First-principles data

* CdZn3S2Se2 (R3m), +1.2% biaxial strain in the (11-20) plane: r2SCAN+D3(BJ) volume 22.5 Å³/atom
* ordered PbHf0.5Ti0.5O3 (P4mm): PBEsol volume 13.2 Å³/atom
* Ag3Cu3SnSb (Pmm2): PET-OMat-S (machine-learned potential) volume 17.3 Å³/atom
* MoVTi2N2 (Imm2), -1% uniaxial deformation along [010]: LDA volume 11.4 Å³/atom
* hcp Ta (P63/mmc): r2SCAN volume 18.5 Å³/atom; vs experiment: Ta (P-421m): volume 18.44 Å³/atom (295 K, diffraction)
* GaAl2Sb2As (Imm2), +1.5% biaxial strain in the (001) plane: r2SCAN volume 27.5 Å³/atom
* ordered CuAlS0.5Se1.5 (C2): PET-OMat-S (machine-learned potential) volume 21.2 Å³/atom
* Al2Mg3N4 (C2/c), -1.2% uniaxial deformation along [100]: PET-OMAD-S (machine-learned potential) volume 10.8 Å³/atom
* TiCs2Br3I3 (R3m): TPSS volume 43.2 Å³/atom
* ordered Ga0.8Al0.2As0.6Sb0.4 (Cm), (001) in-plane biaxial strain of -1.6%: PBE volume 25.6 Å³/atom
* ordered In0.5GaAl0.5O3 (Cm), (001) in-plane biaxial strain of +0.8%: SevenNet-l3i5 (machine-learned potential) volume 11.7 Å³/atom
* ordered Si0.5Ge0.25Sn0.25 (P-4m2), (001) in-plane biaxial strain of +2%: GFN1-xTB (tight binding) volume 25.3 Å³/atom
* Ti2ZrPb3O9 (Pmm2): r2SCAN volume 13.6 Å³/atom
* InLi2Sb (P4/mmm): PBE+D3(BJ) (remark: doubtful: the k-mesh, or the interpolation on it, may be too coarse) volume 19.7 Å³/atom
* Si2CSn (Pmm2), at 6 GPa: PET-OMAD-S (machine-learned potential) volume 16.5 Å³/atom
* CuH (P63mc), -2% biaxial strain in the (10-10) plane: PBE volume 7.8 Å³/atom; vs experiment: unstrained CuH (P63mc): volume 8.36 Å³/atom (diffraction)
* ZrHfCN (P-6m2), (0001) in-plane biaxial strain of -1%: AM05 volume 11.9 Å³/atom
* TiSiC2 (P63mc): PBE volume 11.8 Å³/atom
* cuprite (Cu2O), +4.5% uniaxial deformation along [110]: PBE volume 13.6 Å³/atom; vs experiment: unstrained Cu2O (Pn-3m): volume 12.97 Å³/atom (diffraction)
* Nb7ZrN8 (Cmmm): PBEsol volume 10.6 Å³/atom
* GaIn2ScO6 (R3), (10-10) in-plane biaxial strain of -1.5%: SevenNet-l3i5 (machine-learned potential) volume 11.9 Å³/atom
* PtPdGe2 (P21/m), +1.5% uniaxial strain along [010]: PBEsol volume 16.1 Å³/atom
* Mo2CoMgO8 (C2/m): PBE+U volume 13.8 Å³/atom
* YRbF4 (R-3m): PBEsol volume 16.7 Å³/atom